Calculated properties

At the r2SCAN level, SnGeSi6 (space group P-42m) (+1.2% biaxial strain in the (001) plane) shows a lowest optical phonon at the zone centre (negative if imaginary) of 92.50 cm⁻¹.
At the PBEsol level, Ta2NbAsP2 (space group Amm2) (-3% uniaxial strain along [001], other dimensions held) (remark: without LO-TO splitting) shows a highest zone-center phonon frequency of 389 cm-1.
According to PET-OMAD-S (machine-learned potential), zinc-blende CdS (space group No. 216) (+2% uniaxial deformation along [001]) has a volume of 24.8 Å³/atom. Experiment gives unstrained CdS (F-43m) a volume of 24.81 Å³/atom (diffraction).
According to r2SCAN, the lanthanum yttrium tantalum oxide LaYTa2O8 (space group No. 3) (under biaxial strain of +1.2% in the (001) plane) has a volume of 13.3 Å³/atom.
According to HISS+SOC, In2Ga2SbAs3 (space group No. 156) has a volume of 26.6 Å³/atom.
According to PBEsol, FeBe3 intermetallic (space group No. 123) (-0.8% uniaxial deformation along [110]) (remark: not the ground state) has a lattice constant a of 3.168 Å, a lattice constant c of 3.268 Å, a density of 4.195 g/cm³, a mean distance to the nearest neighbour of 2.233 Å, a shortest distance from Fe to its first shell of neighbours of 2.233 Å and a longest distance from Fe to its first shell of neighbours of 2.276 Å.
According to r2SCAN, MgHf2Au3 intermetallic (space group No. 123) (at 2.5 gigapascals) has a theoretical band gap of 0.00 eV.
At the PBEsol level, Na2CdGeSe2S2 (space group No. 5) shows a hole mass (harmonic mean over directions) of 0.790 m_e, a shear modulus (Hill average) of 11.56 GPa, a Young's modulus (Hill average) of 30.57 GPa, a highest zone-centre vibration of the computed cell of 368.2 cm⁻¹, an energy of mixing from Na2CdGeSe4 and Na2CdGeS4 in the I-42m structure of 3.751 meV/atom and a Poisson's ratio (Hill average) of 0.323.
At the r2SCAN level, the hafnium tantalum indium carbide Hf2TaInC (space group No. 123) (remark: without LO-TO splitting) shows a highest zone-center phonon frequency of 672 cm-1.
At the r2SCAN level, the calcium tungsten oxide CaWO4 (space group No. 13) (remark: without LO-TO splitting) shows a highest zone-center phonon frequency of 911 cm-1. Experimentally, CaWO4 (I41/a) has a highest zone-centre phonon of 910 cm⁻¹ (spontaneous Raman).
According to EAM (force field), Cu2Pt (space group Cmcm) has a volume of 12.0 Å³/atom.
According to HSE06+D3, C2INO (space group P-1) (at 8 GPa) has a volume of 15.0 Å³/atom.
At the PBEsol level, NaSr4B3N6 (space group No. 229) shows a lowest optical phonon at the zone centre (negative if imaginary) of 76.68 cm⁻¹, a mean lattice thermal conductivity at 300 K of 3.447 W/(m K) and a mean lattice thermal conductivity at 300 K with a single isotope of each element of 3.451 W/(m K).
According to SOGGA, the yttrium lead oxide Y5Pb2O12 (space group No. 12) has a formation energy of -2.58 eV/atom.
According to PET-MAD-S 1.6+D3(BJ) (machine-learned potential), the ruthenium oxide RuO4 (space group No. 121) (at 3 gigapascals) (remark: without LO-TO splitting) has a highest zone-center phonon frequency of 962 cm-1.
According to AM05, La2Co2Al intermetallic (space group No. 71) has a theoretical band gap of 0.00 eV.